Computed values

PBEsol gives tetragonal La₂W₄Pb₂SiGeC₂ (I4mm) a N(E) within ~0.4 eV of EF of 0.502 states/eV per atom, a G_VRH of 81.98 GPa, a modulus of elasticity (Hill average) of 205.3 GPa, an elastic tensor component C11 of 306.7 GPa, an elastic tensor component C12 of 128.7 GPa and an elastic tensor component C13 of 85.24 GPa. HSE06+D3(BJ) gives monoclinic CuBrCl (P2/m) (remark: doubtful) a volume of 22.9 Å³ per atom. MACE-MPA-0 (machine-learned potential) gives triclinic CdLuAlSe₃Te (P1) a G_VRH of 11.47 GPa, a modulus of elasticity (Hill average) of 29.72 GPa, a Poisson's ratio (Voigt–Reuss–Hill average) of 0.296, a longitudinal acoustic velocity (polycrystalline average) of 2.780 km s⁻¹, a transverse wave speed cT in a polycrystalline solid of 1.497 km s⁻¹ and a Debye temperature ΘD from the average sound velocity of 157.6 K. r2SCAN predicts that PdIn2 (I4/mcm) (+0.8% biaxial strain in the (100) plane) has a calculated electronic band gap of 0.00 eV. PET-OMat-S (machine-learned potential) predicts that tetragonal SrCdBiF (P4/nmm) (-2% axial strain in the [110] direction) has a minimum optical phonon frequency ω_min at the Γ point (imaginary modes negative) of 42.00 cm⁻¹. PBEsol gives cubic Mn₂CoAl (F4̄3m) ([110]–[001] shear strain: +1.5%) (remark: doubtful; without LO-TO splitting) a highest-frequency Γ mode without LO–TO splitting of 388 cm⁻¹. PET-OMAD-S (machine-learned potential) gives monoclinic SbSe₅ (P2/m) a volume of 23.8 Å³ per atom. LDA gives tetragonal NaAgC₂ (P4/mmm) an elastic tensor component C13 of 4.97 GPa, an elastic tensor component C33 of 478.9 GPa, an elastic tensor component C44 of 3.84 GPa and a Poisson's ratio (Voigt–Reuss–Hill average) of 0.291. M06-SX gives tetragonal Ga₃PSb₂ (I4̄m2) (at 1.5 GPa) a calculated electronic band gap of 1.02 eV. rev-vdW-DF2 gives 3R-LaCuO₂ (under biaxial strain of -2.4% in the (0001) plane) a volume of 17.9 Å³ per atom. As measured, unstrained LaCuO2 (R-3m) has a volume of 18.10 Å³/atom (diffraction). PBEsol gives orthorhombic GeSi₅C₂ (Pmm2) (remark: without LO-TO splitting) a highest-frequency Γ mode without LO–TO splitting of 647 cm⁻¹. HSE06 gives tetragonal Au₂Cu₂Sn (I4mm) a N(E) within ~0.2 eV of EF of 0.211 states/eV per atom. PBEsol predicts that tetragonal PrCo₂B₂ (I4/mmm) has a N(E) within ~0.4 eV of EF of 1.452 states/eV per atom, a spin polarization near the Fermi level of 72.94 % and a max. atomic spin moment ms of 1.766 Bohr magnetons. r2SCAN predicts that monoclinic Cd₂SnSe₂Te (C2/m) has a volume of 26.1 Å³ per atom. LDA predicts that rhombohedral BaBi₂S₄ (R3̄m) has a volume of 26.3 Å³ per atom. RPA@PBEsol predicts that cubic TiPtAl₂ (Fm3̄m) (remark: doubtful: it includes the strain energy of another functional's geometry) has a ΔHf of -0.60 eV/atom. r2SCAN gives orthorhombic Rb₂Ag₂TiSe₄ (C222) a hole eff. mass (directional harmonic avg.) of 0.728 mₑ. PBEsol predicts that cubic Cs₂NaZnF₆ (Fm3̄m) has a ΔHf of -2.40 eV/atom. PET-OMAD-S (machine-learned potential) gives GaAlS3 (Cc) a bulk modulus B0 of 33 GPa. r2SCAN predicts that trigonal Mo₄W₅ (P3̄m1) ([11̄00]–[0001] shear strain: +3%) (remark: without LO-TO splitting) has a highest-frequency Γ mode without LO–TO splitting of 262 cm⁻¹. LDA predicts that ScAl5N6 (P31m) (remark: doubtful: it includes the strain energy of another functional's geometry) has a ΔHf of -1.71 eV/atom. PBEsol gives Ca2BiSb2 (Immm) a N(E) within ~0.2 eV of EF of 0.409 states/eV per atom, a G_VRH of 19.73 GPa, a modulus of elasticity (Hill average) of 51.71 GPa, a Poisson's ratio (Voigt–Reuss–Hill average) of 0.311, a longitudinal acoustic velocity (polycrystalline average) of 3.456 km s⁻¹ and a transverse wave speed cT in a polycrystalline solid of 1.811 km s⁻¹. r2SCAN+rVV10 gives tetragonal Y₄ScAl₅ (P4/mmm) a N(E) within ~0.2 eV of EF of 0.363 states/eV per atom. r2SCAN predicts that monoclinic Sr₂Ca₄Te₃Se₃ (C2/m) has a volume of 31.0 Å³ per atom.